First-principles data

HSE06+TS (on r2SCAN+rVV10's structures, with its gain from restacking) run on Ta₃Te₄Se₂ (C2/m), scheme: MBD-FI, parts: layers finished: exfoliation energy per unit area (HSE06+TS-vdW) = 33.58 meV/Å^2
r2SCAN run on AgMnF₅ (C2/c) finished: density ρ = 4.41 g cm⁻³, formation energy with respect to competing phases = -6 meV per atom, cohesive energy E_c = 3.76 eV/atom, density of states at the Fermi level = 0.22 per eV per atom
r2SCANh run on TlBiCu₁₆Hg₆Ge₈S₃₂ (Cm), spin-unpolarized finished: calculated band gap = 1.23 eV
HSE06 run on La₂ScGaO₆ (P2₁/c) finished: calculated band gap = 6.15 eV
HSE06 run on CuMg₂GaTe₄ (I4̄2m) finished: calculated band gap = 1.90 eV
r2SCAN run on Ni₂Ga (P6₃/mmc) finished: total magnetic moment per atom = 0.00 μB per atom
r2SCANh run on YScSe₂ (R3̄m) finished: calculated band gap = 0.00 eV
r2SCAN, from the Fermi surface run on Ti₂Nb₅Mo₄ (C2/m) finished: directionally averaged Drude plasma energy = 5.34 eV
r2SCAN+rVV10 run on Li₂TlBr₅(311̄) (Cm) finished: surface energy = 0.16 J m⁻²
r2SCAN run on BaGa₂O₄ (P2₁/c) finished: G = 35 GPa, modulus of elasticity in tension = 92 GPa
r2SCAN+rVV10 run on La₆Ir₂O (P2₁/c) finished: atomic volume = 27.2 Å3/atom
r2SCAN run on orthorhombic YFeO₃ (Pnma) finished: G = 88 GPa, modulus of elasticity in tension = 229 GPa
r2SCAN+rVV10 run on LaMgSi (I4/mmm) finished: elongation of the Wulff shape = 1, equilibrium morphology flatness = 1.41, area fraction of the dominant facet family in the Wulff shape = 35 %, area-weighted mean surface energy from the Wulff construction = 0.97 J m⁻², formation energy of a 5-nanometer particle = -0.377 eV/atom, sphericity Ψ of the equilibrium particle shape = 0.87
PBEsol run on Sc₃Ni₂Si₃ (Cmcm) finished: heat of formation = -0.94 eV/atom
r2SCAN+rVV10 run on K₂PbCl₄ (Pbam) finished: atomic volume = 30.5 Å3/atom
DD-r2SCANH with spin-orbit coupling run on GaOF (P4₁2₁2) finished: calculated band gap = 7.31 eV
r2SCAN run on Li2NiO2 (Immm) finished: incompressibility = 109 GPa
the study of adsorption in BEEF-vdW (on RPBE's structures) run on A15 Zr₃Sn(100) (Pm3̄n) finished: BEEF-vdW ensemble uncertainty in the O adsorption energy = 0.24 eV
r2SCAN run on La2Au3Ge (Fmmm), (111) surface finished: DFT-r2SCAN adsorption energy of atomic hydrogen = -0.346 eV, *CO adsorption energy ΔE from r2SCAN = -0.87 eV, difference in adsorption energy (H minus CO) at the r2SCAN level = 0.52 eV
r2SCAN run on Hf₂InN (P6₃/mmc), interstitial B atom finished: change in cell volume induced by one extra boron atom = 6.3 Å³, M_tot(host cell + one B atom) − M_tot(host cell) = 0.00 μB
r2SCAN+rVV10 run on Bi₃SnS₆ (Cmc2₁) finished: heat of formation = -0.37 eV/atom
r2SCAN run on MgSn(BO3)2 (R-3) finished: hydrogenic donor binding energy = 225.4 meV, effective donor Bohr radius a_D = 4.2 Å, effective static dielectric constant seen by a point charge = 8.1
r2SCAN run on Ti₂ZnN(101̄0) (P6₃/mmc) finished: electron work function = 3.52 eV
r2SCAN+U, at the ground state's structure run on zircon-type LuPO₄ finished: Ce(III) 5d level depth below E_C (est.) = 1.34 eV
an optimally tuned hybrid (PBE-based) run on Cu₂P₇ (C2/m) finished: SR exact-exchange weight from optimal tuning = 18.7 %, second central moment of the Wannier function used in the tuning procedure = 1.99 Å²
r2SCAN run on LaNbN₂(110) (Pnma) finished: electron work function = 2.93 eV
r2SCAN+rVV10 run on Ti₂TcIr(210) (Fm3̄m) finished: electron work function = 4.14 eV
HSE06 run on K₁₆SnSi₇Se₈S₁₆ (Cm) finished: calculated band gap with SOC = 3.29 eV
HSE06 run on K₃GeTe₃ (C2/c) finished: calculated band gap = 1.95 eV
HSE06 run on MgZn₃Te₄ (I4̄2m) finished: calculated minimum direct band gap = 2.39 eV; vs expt.: MgZn3Te4 (alloy, F-43m): band gap = 2.4 eV (UV-vis-NIR transmittance)
HSE06 run on La₇InTa₈O₈N₁₆ (Cm) finished: atomic volume = 13.2 Å3/atom
optB88-vdW run on 1T-HfTe2 (P-3m1) finished: calculated band gap = 0.00 eV